Computed values

Q: What does LDA give for a sheet of In3GaTe4 (+1.5% biaxial strain in its plane)?
A: The theoretical lowest direct bandgap is 1.020 eV.

Task: estimate the PBE result for C40 moly disilicide ((0001)-plane biaxial strain: +3%).
Answer: lattice strain Δd/d<sub>0</sub> of the (0001) planes -1.663 %

Q: What does MACE-MPA-0 (machine-learned potential) give for Al2NP (P3m1)?
A: The G<sub>Hill</sub> is 54.37 GPa, the aggregate Young's modulus Y (VRH) is 141.4 GPa, the C<sub>11</sub> is 175.1 GPa, the C<sub>12</sub> is 84.06 GPa, the C<sub>13</sub> is 74.47 GPa and the C<sub>33</sub> is 255.9 GPa.

Task: estimate the r2SCAN result for cubic perovskite lanthanum titanium trioxide.
Answer: lattice constant a 3.936 angstrom, ρ<sub>calc</sub> 6.395 g/cm^3, average nearest-neighbor distance ⟨d<sub>NN</sub>⟩ 2.131 angstrom, minimum first-shell coordination distance d<sub>min</sub> of La 2.783 angstrom and distance from lanthanum to the furthest atom in its first coordination sphere 2.783 angstrom
Experiment gives it a = 3.92 Å (diffraction).

Q: What does PBE give for GeSi<sub>2</sub>O<sub>6</sub> (C222, no. 21) ((001)-plane biaxial strain: +0.8%)?
A: The half-trace of the in-plane stress tensor (compression negative) is 0.749 GPa.

Task: estimate the PBE0@PBE result for a sheet of BiInSe<sub>2</sub>Te.
Answer: theoretical E<sub>gap</sub> 2.09 eV

Q: What does r2SCAN give for Na4Mg2SeS3 (Amm2)?
A: The volume is 25.4 A^3/atom.

Q: What does SevenNet-l3i5 (machine-learned potential) give for BaPbSn<sub>2</sub>O<sub>6</sub> (Amm2, no. 38)?
A: The lowest Γ-point phonon frequency excluding acoustic modes (imaginary reported as negative) is -34.12 cm-1.

Task: estimate the MACE-MPA-0 (machine-learned potential) result for KScSn<sub>2</sub>O<sub>6</sub> (P4/mmm, no. 123) (remark: without LO-TO splitting).
Answer: highest optical phonon frequency at Γ 789 cm-1

Task: estimate the r2SCAN result for Mg<sub>3</sub>CdZn<sub>2</sub>Se<sub>6</sub> (P3m1, no. 156) (at the lattice parameters of Mg<sub>3</sub>CdZn<sub>2</sub>S<sub>6</sub>).
Answer: theoretical lowest direct bandgap 2.275 eV

Q: What does r²SCAN+D3(BJ) give for hexagonal cupric sulfide?
A: The volume is 16.4 A^3/atom.
As measured, CuS (P63/mmc) has a volume of 17.01 Å³/atom (diffraction).

Task: estimate the LDA result for MoGeSi (I4mm, no. 107) ((001)-plane biaxial strain: -1.5%).
Answer: volume 13.5 A^3/atom

Q: What does PET-OMat-S (machine-learned potential) give for Hg<sub>5</sub>S<sub>2</sub>Se<sub>2</sub>Te (I-4m2, no. 119) (remark: without LO-TO splitting)?
A: The highest optical phonon frequency at Γ is 224 cm-1.

Task: estimate the PBE result for TaNbMo<sub>2</sub>As<sub>4</sub> (Pm, no. 6).
Answer: density of states N(E) averaged over approximately E<sub>F</sub> ± 0.2 eV 0.585 states/eV per atom

Task: estimate the PBE result for IrNi<sub>2</sub>Au (Pmmm, no. 47) (P = 1.5 GPa).
Answer: lattice constant a 2.729 angstrom, unit-cell parameter b 3.557 angstrom, lattice parameter c 5.566 angstrom, ρ<sub>calc</sub> 15.56 g/cm^3, average nearest-neighbor distance ⟨d<sub>NN</sub>⟩ 2.574 angstrom and minimum first-shell coordination distance d<sub>min</sub> of Ir 2.568 angstrom

Task: estimate the TPSS result for Nb2W2Mo (Cm).
Answer: density of states N(E) averaged over approximately E<sub>F</sub> ± 0.2 eV 0.509 states/eV per atom